With PBE+D3, we obtain for C49 zirconium disilicide a C<sub>33</sub> of 300 GPa, a C<sub>44</sub> of 119 GPa and a C<sub>66</sub> of 121 GPa. With MS2, we obtain for boron subphosphide (B<sub>6</sub>P) (R-3m, No. 166) a volume of 9 Å³/atom. With r2SCAN0, we obtain for GdS<sub>3</sub>Sc (Pnma, No. 62) (r2SCAN-optimized structure) a calculated bandgap of 3.7 eV. Experiment gives GdS3Sc (Pnma) a band gap of 2.1 eV (optical band gap). With optB88-vdW, we obtain for γ-CsPbI3 (Pnma) a lattice parameter a of 9.182 Å, a unit-cell edge length b of 12.534 Å and a c-axis length of 8.194 Å. In experiments on CsPbI3 (Pnma), a = 10.45, b = 4.796, c = 17.76 Å (295 K, diffraction, on the paper's own axes). With r2SCAN0, we obtain for Hf<sub>5</sub>Sn<sub>3</sub> (P6<sub>3</sub>/mcm, No. 193) a formation energy of -0.5 eV per atom. With B3LYP, we obtain for millerite (nickel(II) sulfide) a lattice parameter a of 10.026 Å and a c-axis length of 3.223 Å. In the lab, NiS (R3m) shows a = 9.59, c = 3.14 Å (millerite type, low-temperature phase). Calculations on α-cesium lead chloride with HSE06+D3 yield a formation energy of -1.7 eV per atom. With vdW-DF3-opt2, we obtain for MgAl2O4 spinel (Fd-3m) an isotropic shear modulus of 100 GPa, a tensile modulus (isotropic) of 255 GPa, an isotropic Poisson's ratio of 0.274, a C<sub>11</sub> of 266 GPa, a C<sub>12</sub> of 150 GPa and a C<sub>13</sub> of 150 GPa. In experiments on it, the shear modulus is 108.2 GPa (300 K, isotropic average from single-crystal moduli), the Young's modulus is 272 GPa (spinel, 293 K), the Poisson's ratio is 0.268 (cubic, polycrystal, 293 K, isotropic average from single-crystal data), the C11 is 282 GPa (single crystal) and the C12 is 154 GPa (spinel, single crystal, 298 K, adiabatic). With SCAN, we obtain for perovskite potassium magnesium fluoride a formation energy of -3.6 eV per atom. With revTPSS, we obtain for NaInSe2 (R-3m) a calculated lowest direct bandgap of 1.47 eV. With r²SCAN, we obtain for rhenium tetraboride (ReB<sub>4</sub>) (P6<sub>3</sub>/mmc, No. 194) a B<sub>0</sub> of 323 GPa. With BEEF-vdW, we obtain for Fe<sub>2</sub>Ge<sub>3</sub> (P-4c2, No. 116) a lattice parameter a of 5.582 Å and a c-axis length of 9.047 Å. When it is measured, a = 5.599, c = 8.953 Å (single crystal, 298 K, single-crystal X-ray diffraction). With HSEsol, we obtain for B1 yttrium antimonide a lattice parameter a of 6.134 Å. In experiments on YSb (Fm-3m), a = 6.165 Å (diffraction). Calculations on Rh2S3 (Pbcn) (on the r2SCAN structure) with PBEsol-1/2 yield a calculated bandgap of 0.4 eV. In the lab, it shows a band gap of 0.8 eV (orthorhombic, thermal gap). Calculations on bcc chromium with B3LYP yield a Debye temperature θ<sub>D</sub> of 535 K. In experiments on Cr (Im-3m), the Debye temperature is 610 K. Calculations on TmNi₂B₂C (I4/mmm, #139) with revPBE yield a longitudinal sound velocity of 5.84 km s⁻¹, a transverse sound velocity of 3.00 km s⁻¹ and a Debye temperature θ<sub>D</sub> of 446 K. In the lab, TmNi2B2C (phase not stated) shows a Debye temperature of 320 K (1.5 to 400 K, calorimetric, specific heat). Calculations on sodium lutetium sulfide (NaLuS<sub>2</sub>) (R-3m, No. 166) with r2SCAN0 yield a calculated bandgap of 4.2 eV. With PBE, we obtain for rhombohedral bismuth telluride a maximum Gamma-point phonon wavenumber with the LO-TO correction of 137 cm-1. With HSEsol, we obtain for Al<sub>2</sub>Fe<sub>3</sub>Si<sub>4</sub> (Cmcm, No. 63) a formation energy of -0.1 eV per atom. Calculations on Ba5In4Te4S7 (Imm2) (on the r2SCAN+rVV10 structure) with HSE06 with spin-orbit coupling yield a calculated lowest direct bandgap of 1.97 eV. As measured, it has a band gap of 2.13 eV (optical absorption edge). With optB86b-vdW, we obtain for lithium tetraborate (Li<sub>2</sub>B<sub>4</sub>O<sub>7</sub>) (I4<sub>1</sub>cd, No. 110) a C<sub>33</sub> of 46.4 GPa, a C<sub>44</sub> of 54.3 GPa and a C<sub>66</sub> of 53.5 GPa. When it is measured, the C33 is 56.8 GPa (tetragonal (4mm), single crystal), the C44 is 57.4 GPa and the C66 is 46 GPa (single crystal). Calculations on GeLi<sub>2</sub>Zn (F-43m, No. 216) with B3LYP yield a lattice parameter a of 6.192 Å. In experiments on GeLi2Zn (F-43m), a = 6.14 Å. With PBE, we obtain for chalcostibite CuSbS2 (Pnma) (remark: without LO-TO splitting) a highest phonon wavenumber at q = 0 (without LO–TO splitting) of 321 cm-1. Measurements on CuSbS2 (orthorhombic chalcostibite, Pnma) find a highest zone-centre phonon of 332 cm⁻¹ (film, Raman spectroscopy). Calculations on monticellite (calcium magnesium orthosilicate) with vdW-DF2 yield an isotropic shear modulus of 54.6 GPa, a tensile modulus (isotropic) of 138 GPa, an isotropic Poisson's ratio of 0.267, a C<sub>11</sub> of 142 GPa, a C<sub>12</sub> of 69.9 GPa and a C<sub>13</sub> of 53.8 GPa. In the lab, CaMgSiO4 (Pnma) shows a shear modulus of 55.2 GPa (monticellite (olivine), single crystal, 298 K, isotropic average). Calculations on Bi2Ga4O9 (Pbam) with LDA yield a calculated bandgap of 2.8 eV. Experiment gives Bi2Ga4O9 (Pbam) a band gap of 2.75 eV (powder). Calculations on tetraindium triselenide (In<sub>4</sub>Se<sub>3</sub>) (Pnnm, No. 58) with LAK yield a lattice parameter a of 12.858 Å, a unit-cell edge length b of 16.637 Å and a c-axis length of 4.164 Å. Experiment gives it a = 12.308 Å (single crystal, single-crystal X-ray diffraction, on the paper's own axes). With BLYP, we obtain for dicalcium nitride (Ca<sub>2</sub>N) (R-3m, No. 166) a C<sub>33</sub> of 50.3 GPa, a C<sub>44</sub> of 2.7 GPa and a C<sub>66</sub> of 35.1 GPa. With HSEsol, we obtain for Ba<sub>2</sub>Cl<sub>2</sub>Cu<sub>3</sub>O<sub>4</sub> (I4/mmm, No. 139) a total magnetic moment per atom of 0.1 μB per atom. With CAM-B3LYP, we obtain for orthorhombic perovskite silver niobate (Pbcm, No. 57) (r2SCAN-optimized structure) a calculated bandgap of 6.3 eV. Experimentally, AgNbO3 (Pbcm) has a band gap of 2.8 eV (polycrystal, UV-vis absorption). Calculations on cubic rubidium hexabromotellurate (based on the r²SCAN-rVV10 crystal structure) with G0W0 from r2SCAN, plus r2SCAN's shift by spin-orbit coupling yield a calculated bandgap of 3.2 eV. Measurements on it find an optical gap of 2.07 eV (powder, UV-visible absorption edge). Calculations on pyrite FeS2 (Pa-3) with AM05 yield a C<sub>33</sub> of 460 GPa, a C<sub>44</sub> of 126 GPa and a C<sub>66</sub> of 126 GPa. Measurements on FeS2 (Pa-3) find a C44 of 109.4 GPa (cubic, single crystal). Calculations on beta-B<sub>2</sub>HfO<sub>5</sub> with rVV10 yield a C<sub>33</sub> of 423 GPa, a C<sub>44</sub> of 144 GPa and a C<sub>66</sub> of 125 GPa.